Simulation summary

ordered Mg0.5Cd0.5Te [P3m1] by PBE0@PBE → calculated smallest direct gap 2.798 eV
MgHfN2 [I-42d], (110) facet, 3.4 Å thick film by HSE06@PBE → calculated smallest direct gap 2.359 eV
digallium trisulfide [Imm2], (100) facet, 5.4 Å thick film by LDA → calculated smallest direct gap 2.028 eV [lab value: bulk Ga2S3 (Cc): band gap = 2.8 eV]
Ga3Al2Sb5, (11-20) film, about 9 Å thick ({110} on the underlying cubic axes), with As for the outermost Sb by PW91 → calculated smallest direct gap 0.871 eV
CaPbS2 [R-3m], (11-20) facet, 6.1 Å thick film by PBE → calculated smallest direct gap 0.319 eV
zinc-blende cadmium monosulfide, (110) facet, 8.4 Å thick film by rSCAN → calculated smallest direct gap 2.020 eV [lab value: bulk CdS (sphalerite, F-43m): band gap = 2.4 eV]
AlInGa4As6 [Cm] by HSE06@PBE → calculated smallest direct gap 1.262 eV
GeSiO4 [P-421m], (100) surface, 8.6 Å film by HSE06@PBE → calculated smallest direct gap 4.794 eV
ScZnAlO4 [R3m] by HSE06 → calculated smallest direct gap 5.080 eV
SnGeS2Se2 [P2/m], isolated sheet, 2 layers thick by PBE+D3(BJ) → calculated smallest direct gap 0.410 eV
rhombohedral YOF [R-3m], (0001) surface, 12.5 Å film by PBE → calculated smallest direct gap 4.603 eV [lab value: bulk YOF (R-3m): band gap = 7.2 eV (powder)]
ordered Si0.5Ge0.5 [C2/c], (110) facet, 9.9 Å layer with hydrogen surface passivation by HSE06@PBE → calculated smallest direct gap 2.336 eV
aluminium arsenide, (110)-oriented slab, ≈14 Å thick, As → Sb substitution at the outermost As sites by r2SCAN → calculated smallest direct gap 1.291 eV
w-BN [P63mc], (11-20) surface, 3.8 Å film by GLLB-SC → calculated smallest direct gap 4.979 eV [lab value: BN (hexagonal (layered), P63/mmc): smallest direct gap = 6.42 eV (film, 300 K, photocurrent excitation spectroscopy)]
stishovite (silicon(IV) oxide) [P42/mnm], (100) facet, 6.4 Å thick film by PBE → calculated smallest direct gap 4.596 eV [lab value: bulk SiO2 (P42/mnm): optical gap = 8.75 eV (single crystal, 290 K, optical absorption threshold)]
ordered SnSe1.25S0.75 [Cm] by PBE → calculated smallest direct gap 0.885 eV
ordered GaAs0.8Sb0.2 [Imm2], (100) facet, 8.1 Å thick film by PBE0@PBE → calculated smallest direct gap 2.149 eV
In2SbI [P63mc] by HSE06@PBE → calculated smallest direct gap 1.361 eV
PbSbAsO6 [P312] by HSE06@PBE → calculated smallest direct gap 3.584 eV
ordered Ge0.25Si0.75 [R3m], (11-20) facet, 3.9 Å layer with hydrogen surface passivation by HSE06@PBE → calculated smallest direct gap 2.847 eV
Al2CS [R3m], (11-20) surface, 6.9 Å film by PBE0@PBE → calculated smallest direct gap 2.704 eV
BAlN2, (11-20)-oriented slab, thickness ≈ 9 Å, indices referred to the ordered cell, Sb substituted for the outermost Al by r²SCAN+rVV10 → calculated smallest direct gap 3.600 eV
tetragonal silver indium disulfide, (110) facet, 6.3 Å thick film by HSE06@PBE → calculated smallest direct gap 2.564 eV [lab value: bulk AgInS2 (chalcopyrite, I-42d): band gap = 1.87 eV (direct)]
TiSnS4 [Imma], (110) surface, 12.5 Å film by LDA → calculated smallest direct gap 0.460 eV